Computed values

compound, space group, system, functional, remark, result, lab value
InGaAl3P5, "Cm, no. 8", "neutral vacant P site (site 2 of 5), 30-atom simulation cell", PBEsol, "doubtful: the moment doesn't fit the electron count, so bands are partly filled on this k-mesh", total spin moment ms of the cell 0.854 μB; maximum local spin moment 0.051 μB, -
Mg4Zn2S4TeSe, Cm, -, PBEsol, -, ρ_calc 3.324 g/cm^3; average nearest-neighbor distance 2.405 angstrom; length of lattice vector a 7.051 angstrom; lattice parameter b 12.04 angstrom; length of lattice vector c 6.622 angstrom; lattice angle β of the conventional cell 90.22 deg, -
Ir3PtGe4, Pm, "Ru substituting for Ir (site 1 of 3), 1 in 12", PBEsol, -, DOS near EF (about ±0.4 eV) 0.411 states/eV per atom, -
Cu5Zn6, "Immm, no. 71", -, HSE06, -, DOS near EF (about ±0.4 eV) 0.225 states/eV per atom, -
Ir2Si, "Pnma, no. 62", "Sb substituting for Ir (site 1 of 2), substitution level 1/16", r2SCAN, -, substitution energy 2.6 eV, -
Ir3WO8, "Immm, no. 71", -, r2SCAN, -, DOS near EF (about ±0.4 eV) 0.417 states/eV per atom, -
VCl3, "P-31m, no. 162", -, LDA, doubtful: it includes the strain energy of another functional's geometry, formation energy per atom -1.4 eV per atom, "VCl3 (R-3): formation enthalpy -580.8 kJ/mol, or -1.505 eV/atom (298 K, standard value quoted from the CRC Handbook)"
Sc3Rh2Al, "P4/mmm, no. 123", "(110) face, slab thickness = 9.1 Å", HSE06, -, work function 4.0 eV, -
Au2Ag3Zn6, -, "(001) film, about 10 Å thick (on the ordered crystal's own axes), with Hg for the outermost Au", r2SCAN, doubtful, DOS near EF (about ±0.2 eV) 0.326 states/eV per atom, -
In2Ga2P3As, "P3m1, no. 156", "(11-20) face, slab thickness = 8.0 Å", HISS, -, calculated band-gap energy 2.5 eV, -
SrCa2Zn2, "P4/mbm, no. 127", "Cd substituting for Ca, doped with 25% cadmium", r2SCAN, -, length of lattice vector a 8.081 angstrom; length of lattice vector c 4.576 angstrom; mean distance between the dopant and its 11 nearest neighbours 3.314 angstrom; ΔV_atom/V_atom -3.501 %, -
Sc5Se4S, "I4/m, no. 87", -, PBEsol, -, min. optical phonon freq. at Γ (imag. as negative) 85.24 cm^-1, -